r2SCAN-L gives TlH₂N [P2₁/m] (biaxially strained by +1.5% in the (001) plane, cell otherwise fixed) (remark: doubtful: a control may not isolate what it is meant to, or may not be quite as described) a reciprocal of the direction-averaged inverse hole effective mass of 0.891 m₀.

DFT-LDA gives B2 TiCu [Pm3̄m] an E_form of -0.03 eV/atom. Experimentally, TiCu (P4/nmm) has a formation enthalpy of -22.25 kJ/mol (calorimetry).

BEEF-vdW predicts that the Ru-Rh-Cu-Ni compound Ru₆Rh₆CuNi₃ [Fmm2] (remark: doubtful: it includes the strain energy of another functional's geometry) has an E_form of 0.10 eV/atom.

DFT (PBEsol) gives Mo7Ru [Im-3m] a Poisson's ratio (Voigt–Reuss–Hill average) of 0.325, an aggregate compressional wave velocity V_P of 6.397 km/s, a polycrystalline shear wave velocity of 3.260 km/s and a Debye temperature from elastic wave velocities of 439.9 K.

r2SCAN meta-GGA gives AlB2N2Sb [P3m1] (on the lattice of AlB2N2As) a calculated bandgap of 0.00 eV.

HSE03 predicts that Ta3Ni [Pm-3n] has a cell volume per atom of 16.2 Å3/atom.

LDA+SOC predicts that the Ce-Pt-Au compound Ce₄Pt₃Au [Pmm2] (in the La₄Pt₃Au lattice) has a DOS within ~0.2 eV of E_F of 4.460 states/eV per atom, a largest on-site spin moment of 0.554 Bohr magnetons and a maximum absolute local orbital moment of 0.661 Bohr magnetons.

MACE-MPA-0 (machine-learned potential) predicts that VNi [P4/mmm] (+1% uniaxial strain along [001], other dimensions held) has a strain energy of 1.200 meV/atom and a uniaxial stress σ (positive in tension) of 3.162 GPa.

HSE06 hybrid DFT gives niobium silver telluride (Nb₂AgTe₄) [P3m1] a DOS within ~0.2 eV of E_F of 0.422 states/eV per atom.

r2SCAN meta-GGA predicts that the Y-Ru-Cd compound YRu₂Cd₃ [P6/mmm] (at 5 gigapascals) has a lattice parameter along the a axis of 5.382 angstrom, a lattice parameter c of 4.571 angstrom, a calculated density of 9.099 g/cc, an average distance from each atom to its closest neighbor of 2.784 angstrom, a minimum first-shell coordination distance d_min of Y of 3.107 angstrom and a largest Y–ligand distance in the first coordination shell of 3.107 angstrom.

r2SCAN meta-GGA gives C15 Ni₂Sc (uniaxial strain ε = +2% along [001]) a DOS within ~0.2 eV of E_F of 0.689 states/eV per atom, a strain energy of 2.229 meV/atom and a uniaxial stress σ (positive in tension) of 2.692 GPa.

PET-MAD-S 1.6 (machine-learned potential) gives ordered Mg₀.₅Hg₀.₅Se [R3m] a cell volume per atom of 28.0 Å3/atom.

DFT (PBEsol) gives SrNiSO6 [P312] (+1% biaxial strain in the (0001) plane) a cell volume per atom of 11.5 Å3/atom.

DD-PBE0 predicts that thallium cadmium fluoride (TlCdF₃) [Pm3̄m] has a calculated bandgap of 6.34 eV.

HSE06 hybrid DFT gives Ti8Co7Ir [I4/mmm] (at 8 GPa) a magnetic moment per atom of 0.44 μ_B/atom.

optB88-vdW predicts that C24H12Cl4N4O2S8 [P-1] has a DOS within ~0.4 eV of E_F of 0.080 states/eV per atom.

PET-OMAD-S (machine-learned potential) predicts that the Nb-Al compound NbAl₆ [C2/m] has a cell volume per atom of 16.4 Å3/atom.

MACE-MPA-0+D3(BJ) (machine-learned potential) predicts that AlPSe [P21/m] has a K_0 of 26 GPa.

HSE06 hybrid DFT gives NaRhS2 [P-3m1] a CBM effective mass of 0.39 m₀.

DFT (PBEsol) predicts that Sn5C4O [R-3m] has a K_0 of 135 GPa.

rVV10 predicts that Kr [Im-3m] has a total energy with respect to the face-centered cubic phase of 7.13 meV/atom.

r2SCAN meta-GGA predicts that MgSc2SiO6 [P-6m2] has a CBM effective mass of 0.66 m₀.

PET-OMat-S (machine-learned potential) predicts that the Co-Pd-Zn compound CoPd₄Zn [P4/mmm] (remark: without LO-TO splitting) has a highest-frequency Γ mode without LO–TO splitting of 221 cm^-1.

TASK predicts that lead manganese tungstate (Pb₂MnWO₆) [C2/m] has a largest on-site spin moment of 4.593 Bohr magnetons.